Calculated properties

crystal & space group & lab value & method & result \\
\hline
PtSe$_{2}$ & Fd-3m & PtSe2 (P-3m1): density = 9.53 g/cm³ & r2SCAN & mass density 8.180 g/cc; average nearest-neighbor distance ⟨d$_{NN}$⟩ 2.514 Å; unit-cell parameter a 10.47 Å; average distance from the Se site to its 3 nearest neighbors 2.514 Å \\
Ti$_{3}$Ru$_{3}$Ir$_{2}$RhAl$_{3}$ & Imm2 & - & r2SCAN & mass density 10.12 g/cc; average nearest-neighbor distance ⟨d$_{NN}$⟩ 2.621 Å; unit-cell parameter a 4.282 Å; cell parameter along the b axis 12.85 Å; unit cell dimension c 6.056 Å; mean interatomic distance between rhodium and its 8 nearest neighbouring atoms 2.621 Å \\
NaBaBi & P4/nmm & - & r2SCAN & mass density 5.499 g/cc; average nearest-neighbor distance ⟨d$_{NN}$⟩ 3.386 Å; unit-cell parameter a 5.120 Å; unit cell dimension c 8.509 Å; average distance from the Bi site to its 9 nearest neighbors 3.506 Å \\
TaCrC & P3m1 & - & r2SCAN & mass density 11.51 g/cc; unit-cell parameter a 3.000 Å; unit cell dimension c 4.535 Å; average distance from the Ta site to its 3 nearest neighbors 2.164 Å \\
BaHfN$_{2}$ & P4/nmm & a = 4.128, c = 8.382 Å (powder, diffraction) & r2SCAN & mass density 7.968 g/cc; average nearest-neighbor distance ⟨d$_{NN}$⟩ 2.229 Å; unit-cell parameter a 4.132 Å; unit cell dimension c 8.393 Å; average distance from the Hf site to its 5 nearest neighbors 2.145 Å \\
Ba$_{2}$SrCdS$_{4}$ & P2/m & - & r2SCAN & mass density 4.432 g/cc; average nearest-neighbor distance ⟨d$_{NN}$⟩ 2.977 Å; unit-cell parameter a 7.463 Å; cell parameter along the b axis 4.305 Å; unit cell dimension c 7.486 Å; lattice angle β of the conventional cell 110.1 deg \\
NaLiH2Se2 & P1 & - & r2SCAN & mass density 2.499 g/cc; average nearest-neighbor distance ⟨d$_{NN}$⟩ 1.901 Å; mean interatomic distance between lithium and its 12 nearest neighbouring atoms 3.180 Å; mean interatomic distance between sodium and its 12 nearest neighbouring atoms 3.226 Å \\
MgLaAl2 & P4/mmm & - & r2SCAN & mass density 3.804 g/cc; average nearest-neighbor distance ⟨d$_{NN}$⟩ 3.217 Å; unit-cell parameter a 4.582 Å; unit cell dimension c 4.516 Å; average distance from the Al site to its 12 nearest neighbors 3.224 Å \\
CuAl$_{2}$Se$_{3}$Br & Cm & - & r2SCAN & mass density 4.202 g/cc; average nearest-neighbor distance ⟨d$_{NN}$⟩ 2.368 Å; unit-cell parameter a 12.94 Å; cell parameter along the b axis 3.870 Å; unit cell dimension c 6.933 Å; lattice angle β of the conventional cell 98.53 deg \\
WAu$_{3}$ & P6$_{3}$/mmc & - & r2SCAN & mass density 18.90 g/cc; average nearest-neighbor distance ⟨d$_{NN}$⟩ 2.802 Å; unit-cell parameter a 5.895 Å; unit cell dimension c 4.525 Å; average distance from the Au site to its 12 nearest neighbors 2.894 Å \\
RuNiGe & P4/nmm & - & r2SCAN & mass density 9.796 g/cc; average nearest-neighbor distance ⟨d$_{NN}$⟩ 2.406 Å; unit-cell parameter a 3.575 Å; unit cell dimension c 6.164 Å; average distance from the Ru site to its 13 nearest neighbors 2.812 Å \\
TeCl & C2/m & - & r2SCAN+D3(BJ) & mass density 4.569 g/cc; average nearest-neighbor distance ⟨d$_{NN}$⟩ 2.621 Å; unit-cell parameter a 13.68 Å; cell parameter along the b axis 4.059 Å; unit cell dimension c 10.68 Å; lattice angle β of the conventional cell 126.9 deg \\
NaPtO$_{6}$I & P312 & - & r2SCAN & mass density 6.212 g/cc; average nearest-neighbor distance ⟨d$_{NN}$⟩ 1.976 Å; unit-cell parameter a 5.168 Å; unit cell dimension c 5.096 Å; average distance from the Na site to its 6 nearest neighbors 2.402 Å \\
Mg$_{2}$Ge$_{3}$ & Pnnm & - & r2SCAN & mass density 4.270 g/cc; average nearest-neighbor distance ⟨d$_{NN}$⟩ 2.699 Å; unit-cell parameter a 5.648 Å; cell parameter along the b axis 7.514 Å; unit cell dimension c 4.884 Å; Ge-site bond distance averaged over the first neighbor shell 2.745 Å \\
BeCuAgGeTe$_{4}$ & I-4 & - & r2SCAN & mass density 5.812 g/cc; average nearest-neighbor distance ⟨d$_{NN}$⟩ 2.553 Å; unit-cell parameter a 5.947 Å; unit cell dimension c 12.33 Å; average distance from the Te site to its 4 nearest neighbors 2.611 Å \\
Al2PAs & Pmn21 & - & r2SCAN & mass density 3.061 g/cc; average nearest-neighbor distance ⟨d$_{NN}$⟩ 2.392 Å; unit-cell parameter a 3.944 Å; cell parameter along the b axis 7.889 Å; unit cell dimension c 5.573 Å; average distance from the Al site to its 4 nearest neighbors 2.415 Å \\